| Formula | Symmetry | Method | Remark | Result | experiment |
|---|---|---|---|---|---|
| KLaGeS₄ | P2₁, no. 4 | r2SCAN | - | density ρ 3.31 g cm⁻³; ΔE vs. competing phases -35 meV/atom; cohesive energy of the solid 4.45 eV per atom | - |
| WReRuAl | F-43m | r2SCAN | - | absorption length at 30.4 nm (TDDFT) 26.3 nm; absorption length at 58.4 nm (TDDFT) 6.6 nm; R(30.4 nm) from TDDFT 0.26 %; R(58.4 nm) from TDDFT 25.9 % | - |
| YPt2Sn | P63/mmc | r2SCAN | - | flat-surface solar absorptance 43 %; localised surface plasmon Q factor (−ε1/ε2) for 633 nm light 0.29; optical reflectivity at a wavelength of 633 nm 53 %; T_vis (daylight, 10 nm thick film) 44 % | - |
| Bi₂MgTiO₆ | R3, no. 146 | HSE06 | - | calculated minimum direct band gap 4.26 eV; density ρ 7.70 g cm⁻³; ΔE vs. competing phases 25 meV/atom | - |
| BaMn₂As₂ | I4/mmm, no. 139 | r2SCAN | - | largest atomic magnetic moment 3.94 μB; saturation magnetic polarisation Js 0.00 T; ferromagnetic stabilization energy relative to the lowest competing magnetic order -441 meV per magnetic atom | ordered moment = 3.88 μB (tetragonal ThCr2Si2-type, for Mn, 10 K, neutron powder diffraction) |
| CsGeBr2Cl | Cmcm | HSE06 | - | calculated band gap 3.12 eV | - |
| ordered Mg₀.₅Cd₀.₅O₂H₂ | P3̄m1, no. 164 | r²SCAN+rVV10, averaged at 300 K | - | average effective mass of holes 3.26 m₀ | - |
| SrVO₂N | P4mm, no. 99 | r2SCAN | without LO-TO splitting | maximum zone-center phonon frequency (no LO-TO splitting) 983 1/cm | - |
| MnAgAs | P4/nmm, no. 129 | r²SCAN+rVV10 | - | largest atomic magnetic moment 3.96 μB; saturation magnetic polarisation Js 0.00 T; ferromagnetic stabilization energy relative to the lowest competing magnetic order -385.8 meV per magnetic atom | - |
| CaGa₂S₄ | Fddd, no. 70 | r2SCAN | - | ΔHf -1.32 eV per atom | - |
| W₂Ir₃Zn | P6̄m2, no. 187 | r2SCAN | - | magnetic moment per atom 0.00 μB/atom | - |
| SrNb₂S₄ | Imm2, no. 44 | r2SCAN | - | magnetic moment per atom 0.00 μB/atom | - |
| Pb2DyTaO6 | Pnma | r2SCAN | 4f moments left out | magnetic moment per atom 0.00 μB/atom | - |
| NaCaAs | Pnma, no. 62 | GW (G0W0 from r²SCAN) | - | calculated band gap 2.19 eV | - |
| Mg₆Ni₁₆P₇ | Fm3̄m, no. 225 | r2SCAN | - | root mean square Fermi velocity 3.78 10⁵ m/s | - |
| NaNbN₂ | Pna2₁, no. 33 | r²SCAN+rVV10 | - | magnetic moment per atom 0.00 μB/atom | - |
| BrF3 | Cmc21 | HSE06 | - | calculated minimum direct band gap 4.37 eV | - |
| Ba₂HgWO₆ | I4/m, no. 87 | r2SCAN | - | electron band mass 0.39 m₀ | - |
| layered perovskite La₂Ag₂Ti₃O₁₀ | - | r2SCAN | - | clamped-ion dielectric permittivity ε(∞) 5.58; wavenumber of the softest optical phonon 12 1/cm; highest zone-centre phonon wavenumber with the longitudinal-optical (LO) correction 866 1/cm; frequency of Ag vibrating in phase with its periodic images 68 1/cm | - |
| TlGa2VSe6 | P1 | r²SCAN, of the electrons alone | - | Δn 0.276; refractive index 3.013 | - |
| Sr(N₃)Cl | P2₁/m, no. 11 | r²SCAN+rVV10 | - | density ρ 3.30 g cm⁻³; ΔE vs. competing phases 13 meV/atom; cohesive energy of the solid 4.63 eV per atom | - |
| Ca2Co2AlC | Immm | r2SCAN | - | ΔHf -0.14 eV per atom | - |
| Tl₃In₂Cl₇ | R3, no. 146 | optB86b-vdW | - | ΔHf -1.09 eV per atom | - |
| ThNI | P4/nmm | rev-vdW-DF2 | - | ΔHf -1.87 eV per atom | - |